Bi₂YAlO₆ (P4/mmm) by MACE-MPA-0 (machine-learned potential) => formation energy -1.97 eV per atom
ZrO2 (P42/nmc) by PBE => calculated minimum direct band gap 4.160 eV; vs experiment: ZrO2 (tetragonal, P42/nmc): smallest direct gap = 5.87 eV (film, nanostructure, 5 nm layers in Al2O3 nanolaminate, Al2O3 absorption subtracted, optical transmission and reflection)
Ga2AlBAs4 (P3m1), -4.5% uniaxial strain along [1-100] by GFN1-xTB (tight binding) => frequency of the lowest Γ-point optical mode (negative values denote imaginary frequencies) 27.96 1/cm
ordered Zr₀.₅Ti₀.₅Si₀.₅Ge₀.₅ (Pm) by revPBE (remark: doubtful: it includes the strain energy of another functional's geometry) => formation energy -0.71 eV per atom
In₄NPAs₂ (R3m) by PBEsol => density of electronic states g(E) within roughly 0.2 eV on either side of the Fermi level 0.098 states/eV per atom
K3TaO8 (I-42m), +1.5% biaxial strain in the (001) plane, other dimensions held by WC => electron effective mass m* 1.48 m₀
half-Heusler TaFeSb by PBE => calculated electronic band gap 0.86 eV; vs experiment: band gap = 0.53 eV (room-temperature FTIR reflectance)
ordered Mg₂Ge₀.₅Sn₀.₅O₄ (P2/m) by PBEsol => crystallographic density Dx 4.729 g/cc, mean nearest-neighbour distance 1.983 Å, lattice parameter a 5.125 Å, lattice constant b 2.995 Å, cell length c 9.530 Å, interaxial angle β in the conventional cell 91.09 °
Zn₂Mn₃SbO₈ (P6₃mc) by PBE+U => lattice parameter a 6.116 Å, cell length c 10.30 Å
Zr₃Mn₈Si (P3m1), without spin polarization by PBEsol => lattice parameter a 4.776 Å, cell length c 7.926 Å, crystallographic density Dx 7.862 g/cc, mean nearest-neighbour distance 2.474 Å
Sn2PtSSe5, sheet by PBE0@PBE => calculated minimum direct band gap 2.559 eV
Mn₃Co₃Ni₂N₂ (Pmmm) by optB88-vdW (remark: doubtful: it includes the strain energy of another functional's geometry) => formation energy -0.12 eV per atom
Zn4AlVO8 (P2/m) by HSE06 => calculated minimum direct band gap 1.762 eV
Fe₃Co₂ (I4/mmm), +0.75% biaxial strain parallel to (001) by PBE => net spin moment 2.31 μB per atom
ordered ZnS₀.₅Se₀.₅ (R-3m) by PBE => density of electronic states g(E) within roughly 0.2 eV on either side of the Fermi level 0.216 states/eV per atom, ⟨vF⟩ 3.816 10⁵ m/s
CSi₃ (P-4m2) by GFN1-xTB (tight binding) => volume 16.0 Å³/atom